DFT results

SmNbO4 in P2/c | r2SCAN, at 300 K with vibrations | mean atomic volume at T = 300 K (r²SCAN, lattice vibrations included): 12.94 Å³/atom
NaLi4LuSi2O8 in Pbcm | r2SCAN, at 300 K with vibrations | mean atomic volume at T = 300 K (r²SCAN, lattice vibrations included): 10.57 Å³/atom
TmCo3B2 in P6/mmm | r2SCAN, at 300 K with vibrations | mean atomic volume at T = 300 K (r²SCAN, lattice vibrations included): 10.59 Å³/atom; vs measured: volume = 10.85 Å³/atom (diffraction)
Ba3Ho4O9 in R-3c | r2SCAN, at 300 K with vibrations | mean atomic volume at T = 300 K (r²SCAN, lattice vibrations included): 16.90 Å³/atom; vs measured: Ba3Ho4O9 (R3): volume = 16.86 Å³/atom (diffraction)
LiAgTe in P4/nmm | r2SCAN+rVV10, at 300 K with vibrations | mean atomic volume at T = 300 K (r²SCAN, lattice vibrations included): 22.48 Å³/atom
TaRe in Pm-3m | r2SCAN, at 300 K with vibrations | mean atomic volume at T = 300 K (r²SCAN, lattice vibrations included): 16.26 Å³/atom
Al4CO4 in Cmc2_1 | r2SCAN, at 300 K with vibrations | mean atomic volume at T = 300 K (r²SCAN, lattice vibrations included): 12.47 Å³/atom; vs measured: volume = 12.46 Å³/atom (diffraction)
gamma-Ag10Te4Br3 | r2SCAN, at 300 K with vibrations | mean atomic volume at T = 300 K (r²SCAN, lattice vibrations included): 25.48 Å³/atom; vs measured: volume = 24.45 Å³/atom (293 K, diffraction)
merwinite (Ca3MgSi2O8) | r2SCAN, at 300 K with vibrations | mean atomic volume at T = 300 K (r²SCAN, lattice vibrations included): 11.88 Å³/atom; vs measured: volume = 11.68 Å³/atom (diffraction)
La4Ge3 in I-43d | r2SCAN, at 300 K with vibrations | mean atomic volume at T = 300 K (r²SCAN, lattice vibrations included): 29.92 Å³/atom
K2Sr2ThO5 in C2/m | r2SCAN, at 300 K with vibrations | mean atomic volume at T = 300 K (r²SCAN, lattice vibrations included): 17.96 Å³/atom
InS in Pnnm | r2SCAN, at 300 K with vibrations | mean atomic volume at T = 300 K (r²SCAN, lattice vibrations included): 25.03 Å³/atom; vs measured: volume = 23.29 Å³/atom (diffraction)
Pt2AlSbO8 in Imm2 | r2SCAN, at 300 K with vibrations | mean atomic volume at T = 300 K (r²SCAN, lattice vibrations included): 10.64 Å³/atom
HoPd2Pb in Fm-3m | r2SCAN, at 300 K with vibrations | mean atomic volume at T = 300 K (r²SCAN, lattice vibrations included): 20.11 Å³/atom
DyPdGa2 in Cmcm | r2SCAN, at 300 K with vibrations | mean atomic volume at T = 300 K (r²SCAN, lattice vibrations included): 18.42 Å³/atom
ScZrN2 in R-3m | r2SCAN, at 300 K with vibrations | mean atomic volume at T = 300 K (r²SCAN, lattice vibrations included): 11.82 Å³/atom
YRhB4 in Cmmm | r2SCAN, at 300 K with vibrations | mean atomic volume at T = 300 K (r²SCAN, lattice vibrations included): 10.31 Å³/atom
monoclinic AlNbO4 in C2/m | r2SCAN, at 300 K with vibrations | mean atomic volume at T = 300 K (r²SCAN, lattice vibrations included): 11.85 Å³/atom
BaSc2Si3O10 in P2_1/m | r2SCAN, at 300 K with vibrations | mean atomic volume at T = 300 K (r²SCAN, lattice vibrations included): 12.55 Å³/atom; vs measured: volume = 12.37 Å³/atom (diffraction)
Cu3Au-type TiPt3 | r2SCAN, at 300 K with vibrations | mean atomic volume at T = 300 K (r²SCAN, lattice vibrations included): 15.21 Å³/atom; vs measured: volume = 14.80 Å³/atom (diffraction)
LaTaO4 in C2/c | r2SCAN, at 300 K with vibrations | mean atomic volume at T = 300 K (r²SCAN, lattice vibrations included): 13.98 Å³/atom; vs measured: LaTaO4 (Cmc21): volume = 13.70 Å³/atom (diffraction)
zincblende MgSe | r2SCAN+rVV10, at 300 K with vibrations | mean atomic volume at T = 300 K (r²SCAN, lattice vibrations included): 26.22 Å³/atom
LiNbTe2 in P63/mmc | r2SCAN, at 300 K with vibrations | mean atomic volume at T = 300 K (r²SCAN, lattice vibrations included): 23.35 Å³/atom
CaHF in F-43m | r2SCAN, at 300 K with vibrations | mean atomic volume at T = 300 K (r²SCAN, lattice vibrations included): 13.71 Å³/atom
tetragonal BaCu2S2 | r2SCAN, at 300 K with vibrations | mean atomic volume at T = 300 K (r²SCAN, lattice vibrations included): 19.56 Å³/atom; vs measured: BaCu2S2 (Pnma): volume = 19.67 Å³/atom (diffraction)
AlB2-type MgB2 in P6/mmm | r2SCAN, at 300 K with vibrations | mean atomic volume at T = 300 K (r²SCAN, lattice vibrations included): 9.70 Å³/atom; vs measured: volume = 9.68 Å³/atom (diffraction)
Na2ZnSiSe4 in I-42m | r2SCAN+rVV10, at 300 K with vibrations | mean atomic volume at T = 300 K (r²SCAN, lattice vibrations included): 22.78 Å³/atom
CaZnSbH in P4/nmm | r2SCAN, at 300 K with vibrations | mean atomic volume at T = 300 K (r²SCAN, lattice vibrations included): 19.83 Å³/atom
RbLaO2 in R-3m | r2SCAN, at 300 K with vibrations | mean atomic volume at T = 300 K (r²SCAN, lattice vibrations included): 20.06 Å³/atom; vs measured: volume = 19.82 Å³/atom (diffraction)
SrS2 in C2/c | r2SCAN, at 300 K with vibrations | mean atomic volume at T = 300 K (r²SCAN, lattice vibrations included): 26.11 Å³/atom
DyPtGa in Pnma | r2SCAN, at 300 K with vibrations | mean atomic volume at T = 300 K (r²SCAN, lattice vibrations included): 19.48 Å³/atom
CuAu-type CuInS2 | r2SCAN, at 300 K with vibrations | mean atomic volume at T = 300 K (r²SCAN, lattice vibrations included): 21.44 Å³/atom; vs measured: CuInS2 (I-42d): volume = 21.22 Å³/atom (diffraction)